* CuInSSe in Pmm2: HSEsol calculated E_g^dir 0.852 eV; vs measured: CuInSSe (alloy, I-42d): band gap 1.2 eV
* Zn3S2Se in P3m1, +3% biaxial strain in the (0001) plane: PBEsol calculated E_g^dir 1.357 eV
* BaPI in Cc, +1.2% biaxial strain in the (100) plane: LDA (remark: doubtful: the gap is so narrow that the bands may be crossed or inverted) calculated E_g^dir 0.231 eV
* NaBiO3 in R3c, started as Cc: PBEsol calculated E_g^dir 0.558 eV
* ordered In0.5Ga0.5S in P-6m2, +1.5% uniaxial strain along [0001]: HSE06@PBE calculated E_g^dir 1.923 eV
* Pb2HfTiO6 in I4mm, at 2.5 GPa: rev-vdW-DF2 calculated E_g^dir 2.512 eV
* InGaAl2N4 in P-42m, +2.25% shear strain between [110] and [001]: r2SCAN+D3(BJ) calculated E_g^dir 2.409 eV
* Mg3ZnO4 in P-6m2: HSE06@PBE calculated E_g^dir 4.476 eV
* K2HfCl6 (potassium hexachlorohafnate) in Fm-3m: PBE calculated E_g^dir 4.101 eV
* Mg4TiSnO8 in F-43m, +1.5% shear strain between [110] and [001]: PBE calculated E_g^dir 3.043 eV
* ZnWO4 in F-43m, on the lattice of ZnTeO4: r2SCAN calculated E_g^dir 5.494 eV
* ZnBi2TiO6 in P4mm: HSE06 calculated E_g^dir 3.719 eV
* Sc2GaN3 in Immm, on the lattice of Sc2InN3: revPBE calculated E_g^dir 1.712 eV
* LiSbO2 in R-3m: HSE06@PBE calculated E_g^dir 2.175 eV
* Ga2InBAs4 in Pm, +2.4% biaxial strain in the (001) plane: r2SCAN+D3(BJ) (remark: doubtful: the gap is so narrow that the bands may be crossed or inverted) calculated E_g^dir 0.132 eV
* ordered Sn0.25Ge0.75O2 in Cmmm: PBEsol+D3 calculated E_g^dir 0.767 eV
* ZrS2 (zirconium(IV) sulfide) in P-3m1: PBE+D3(BJ) calculated E_g^dir 1.411 eV
* ZnSnO3 in C2/m, +3% uniaxial strain along [001]: HSE06@PBE calculated E_g^dir 2.405 eV; vs measured: unstrained ZnSnO3 (R-3): band gap 3.7 eV (powder, optical absorption)
* CsPbClI2 in Pmmm, at 1 GPa: WC calculated E_g^dir 2.333 eV
* AlGaO3 in R3c: HSE06@PBE calculated E_g^dir 5.748 eV; vs measured: AlGaO3 (alloy, R-3c): band gap 6.45 eV (film, XPS energy-loss onset)
* 15R-zinc sulphide, started as R3m (form 2): HSE06 calculated E_g^dir 3.272 eV; vs measured: ZnS (sphalerite, F-43m): band gap 3.6 eV
* InGaPAs in Pmm2: HSEsol calculated E_g^dir 0.766 eV
* CdZn2STe2 in Cm: HSE06 calculated E_g^dir 1.628 eV
* GaAlSb2 in R3m, -0.75% uniaxial strain along [0001]: HSE06@PBE calculated E_g^dir 0.809 eV